compound; space group; case; method; result; experiment
GaAl4As5; I-4, no. 82; -; DFT (PBEsol); "lattice constant a 8.978 Å; lattice constant c 5.678 Å; density 4.008 g/cm³; mean distance to the nearest neighbour 2.458 Å; mean distance from As to its 4 nearest neighbours 2.459 Å"; -
RuPtCoAl3; P4mm, no. 99; Au substituting for Ru, 1 of 4 replaced; DFT (PBEsol); "lattice constant a 3.009 Å; lattice constant c 8.688 Å; mean distance from the doped site to its 14 nearest neighbours 2.787 Å; change in volume per atom 1.541 %"; -
Ga6P3Sb2As; P1, no. 1; Cd substituting for Ga (site 1 of 3), 1 of 18 replaced; r2SCAN meta-GGA; "lattice constant a 5.712 Å; lattice constant b 7.025 Å; lattice constant c 8.116 Å; mean distance from the doped site to its 4 nearest neighbours 2.622 Å; change in volume per atom 0.893 %"; -
CdZnSe2; R3m; -; DFT (PBEsol); "lattice constant a 4.132 Å; lattice constant c 20.45 Å; density 5.533 g/cm³; mean distance to the nearest neighbour 2.490 Å; shortest distance between two atoms 2.433 Å"; -
Bi2S3; R-3m; Sb substituting for S (3-fold site), 4.76% Sb; r2SCAN+D3(BJ); "lattice constant a 4.031 Å; lattice constant c 27.98 Å; mean distance from the doped site to its 3 nearest neighbours 2.986 Å; change in volume per atom 0.651 %"; -
LiC; Immm, no. 71; -; DFT (PBE); "lattice constant a 3.626 Å; lattice constant b 4.829 Å; lattice constant c 5.366 Å; density 1.339 g/cm³; mean distance to the nearest neighbour 1.727 Å; mean distance from Li to its 7 nearest neighbours 2.352 Å"; a = 3.652, b = 4.831, c = 5.434 Å (diffraction, on the paper's own axes), density 1.3 g/cm³ (orthorhombic)
Pd; Fm-3m; Pt substituting for Pd, 1 in 27; DFT (PBEsol); "lattice constant a 3.879 Å; mean distance from the doped site to its 12 nearest neighbours 2.743 Å; change in volume per atom 0.090 %"; -
B20 MnSi; P213; -; DFT (PBEsol); "lattice constant a 4.470 Å; density 6.173 g/cm³; mean distance to the nearest neighbour 2.258 Å; shortest distance between two atoms 2.258 Å"; a = 4.559 Å (B20, polycrystal, XRD Rietveld refinement), density 5.9 g/cm³ (cubic)
W4S5Se3; Cm, no. 8; -; PBE+D3(BJ); "lattice constant a 12.87 Å; lattice constant b 6.403 Å; lattice constant c 5.544 Å; density 8.599 g/cm³; mean distance to the nearest neighbour 2.438 Å; β of the conventional cell 106.7 °"; -
α-SnS; Pnma; Cl substituting for S, under +2.4% of biaxial strain in the (100) plane, 1 in 16; rVV10; "lattice constant a 11.36 Å; lattice constant b 4.162 Å; lattice constant c 4.541 Å; mean distance from the doped site to its 3 nearest neighbours 2.972 Å; change in volume per atom 0.276 %"; -
GeSi2; P1, no. 1; B substituting for Si (site 2 of 8), 1 of 16 replaced; DFT (PBE); "lattice constant a 3.846 Å; lattice constant b 6.424 Å; lattice constant c 10.22 Å; mean distance from the doped site to its 4 nearest neighbours 2.106 Å; change in volume per atom -3.886 %"; -
Mg2Sn3O8; P63mc, no. 186; Au substituting for Mg (4-fold site), 1 of 4 replaced; r2SCAN meta-GGA; "lattice constant a 6.303 Å; lattice constant c 9.453 Å; mean distance from the doped site to its 4 nearest neighbours 2.212 Å; change in volume per atom 3.187 %"; -